Calculated properties

Formula	Symmetry	Case	Functional	Calculated Eg (direct) [eV]	lab value
Cl12Cs4HfSn	R-3m	+1.5% (10-10) biaxial strain	DFT (LDA)	2.388	-
w-BN	P63mc	-	DFT-PBE	8.226	BN (hexagonal (h-BN), P63/mmc): smallest direct gap 6.4 eV (film, 300 K, photocurrent spectroscopy)
Al2GaInO6	R3	+3% equibiaxial strain in (0001), other strain components zero	DFT-HSE06	4.056	-
F2HK	I4/mcm	+0.75% uniaxial deformation along [100]	DFT-r2SCAN	8.432	-
Cd4S6Si	Cc	-	DFT-HSE06	2.686	band gap 2.75 eV (monoclinic)
Cl4CsLu	R-3m	-	optB88-vdW	4.709	-
Cd2Zn6SeS5Te2	Cmm2	+2% biaxial strain in the (001) plane	HSE06@PBE	1.741	-
O4TaY	P-4m2	-	DFT-PBE	2.854	O4TaY (C2/c): band gap 5.0 eV (transmittance)